DFT results

At the HSEsol level, HfTiO4 (Pmn21) shows a calculated electronic band gap of 5.0 eV. In experiments on HfTiO4 (orthorhombic, Pbcn), the optical gap is 3.42 eV (film, annealed, indirect allowed transition, XPS Hf:Ti 0.38:0.62, optical absorption). At the PBE level, a (010)-oriented film of NiPtGe₂ (about 11 Å thick, orientation given in the ordered crystal's axes, with silicon in place of the outermost germanium) shows a calculated electronic band gap of 0.0 eV. At the PBEsol level, orthorhombic zinc metasilicate (ZnSiO₃) (#44) shows a calculated width of the largest electronic gap close to E_F of 2.492 eV and a calculated energy gap between occupied and unoccupied states of 2.492 eV. At the PBE level, the (100) surface of TaNbCTe (Imm2) (6.4 Å film) shows a N(E) within ~0.2 eV of E_F of 0.519 states/eV per atom. According to SevenNet-l3i5 (machine-learned potential), C_N in trigonal dicalcium nitride hydride (Ca₂NH) (#164) (1 out of 9) has an energy of substitution of 3.4 eV. According to PBE, Ga_Al in tetragonal Al₂AsP (#115) (1 out of 16) has an energy of substitution of 0.4 eV. At the PBE level, dhcp cobalt metal (0001) (#194) (slab thickness = 4.0 Å) shows a N(E) within ~0.2 eV of E_F of 0.784 states/eV per atom, a spin polarization near the Fermi level of -60.12 % and a max. atomic spin moment m_s of 1.690 μ_B. At the PBE level, TaVN (P4/nmm) shows a C33 of 429.2 GPa and a C44 of 123.4 GPa. According to PBE, neutral Pd_Zn in orthorhombic ZnPd₂ (#62) (supercell of 24 atoms) (remark: doubtful) has a N(E) within ~0.4 eV of E_F of 0.502 states/eV per atom. According to PBEsol, orthorhombic TiZrSi₄ (010) (#38) (slab thickness = 7.2 Å) has a N(E) within ~0.2 eV of E_F of 0.679 states/eV per atom. At the PBE level, trigonal Cd₂SeTe (112̄0) (#156) (slab thickness = 6.8 Å) shows a surface energy per unit area of 0.2 J m-2. At the HSE06@PBE level, thortveitite-type YDS (110) (slab thickness = 10.7 Å) shows a valence band maximum below the vacuum level of 7.7 eV. According to vdW-DF-C09, neutral V_Cs (site 2 of 2) in trigonal Cs₃P₂Cl₉ (#164) (28-atom supercell, referenced to the pure elements) (remark: doubtful: it includes the strain energy of another functional's geometry) has a defect formation energy of 5.6 eV. At the LDA level, orthorhombic MoV₃O₈ (#71) shows a magnetic moment per atom of 0.0 μ_B/atom. According to RPBE, cubic copper (Cu) (#225) has an average volume per atom of 13 Å³/atom. In experiments on it, the volume is 11.81 Å³/atom (diffraction). At the r²SCAN+D3(BJ) level, monoclinic WSSe (#8) shows a m_h* (harmonic average over directions) of 0.741 mₑ. According to PET-MAD-S 1.6 (machine-learned potential), orthorhombic ZnCuAgPt (#25) has a ΔE_f of -0.1 eV/atom. At the PBE level, monoclinic Sn₂CdO₃ (100) (#12) (slab thickness = 4.6 Å) shows a mean nearest-neighbor separation of 2.108 Å, a height difference between the highest and lowest nuclei in the film of 3.087 Å and a minimum distance between any two atoms of 2.014 Å. At the vdW-DF2 level, a (100)-oriented film of vanadium(IV) oxide (VO₂) (ca. 11 Å thick, outermost oxygen exchanged for sulfur) shows a N(E) within ~0.2 eV of E_F of 0.420 states/eV per atom, a spin polarization near the Fermi level of 89.39 % and a max. atomic spin moment m_s of 1.275 μ_B. According to HSE06, neutral P_As (site 2 of 2) in orthorhombic Al₄PAs₃ (#38) (supercell of 64 atoms) has a calculated width of the largest electronic gap close to E_F of 1.989 eV and a calculated energy gap between occupied and unoccupied states of 1.989 eV. At the LDA level, neutral V_W in hexagonal WNbSe₄ (#187) (supercell of 24 atoms) (remark: doubtful) shows a N(E) within ~0.4 eV of E_F of 0.761 states/eV per atom. At the MACE-MPA-0 (machine-learned potential) level, L12 PtPd₃ shows a Θ_D (elastic) of 270.6 K. At the PBE level, C_N (next to 2 Al) in monoclinic Al₄ScYN₆ (#8) (C doping level: 16.7%) shows a total spin moment m_s of the cell of 1 μ_B and a max. atomic spin moment m_s of 0.325 μ_B. At the PBE level, neutral V_Zn (site 2 of 5) in trigonal Zn₅CdO₆ (#156) (36-atom supercell, referenced to the pure elements) shows a defect formation energy of 5.2 eV. At the PBE+D3(BJ) level, neutral V_Te (site 2 of 2) in trigonal Mo₂SSeTe₂ (#156) (supercell of 24 atoms) shows an average nearest-neighbor outward relaxation at the defect site of -0.048 Å and a maximum atomic displacement in the host lattice of 0.071 Å. According to PBEsol, hexagonal AlInTi₄C₂ (#187) has a lattice parameter a of 3.074 Å and a lattice parameter c of 13.82 Å. At the LDA level, Bi_Pb in hexagonal PbTaS₂ (#194) (1 out of 8) (remark: doubtful) shows an energy of substitution of 0.3 eV. According to PBEsol, Ag substituting for Cu in B2 PdCu (Pm-3m) (1 in 16) has a N(E) within ~0.4 eV of E_F of 0.649 states/eV per atom. According to PET-MAD-S 1.6 (machine-learned potential), monoclinic NbTa₃C₄ (010) (#12) (slab thickness = 4.7 Å) has a surface energy per unit area of 3.8 J m-2. According to r²SCAN+rVV10, trigonal NiCo₂Fe₃ (112̄0) (#164) (slab thickness = 4.0 Å) has an electron work function of 4.8 eV. At the HSE06 level, trigonal InAl₅Sb₆ (101̄0) (#157) (slab thickness = 19.6 Å) shows a valence band maximum below the vacuum level of 5.2 eV. At the MACE-MPA-0 (machine-learned potential) level, tetragonal Si₃Ge (#115) shows a maximum zone-centre vibrational frequency of the computational cell of 396.9 cm^-1 and a mixing energy relative to Ge and Si in the Fd3̄m structure of 13.41 meV per atom.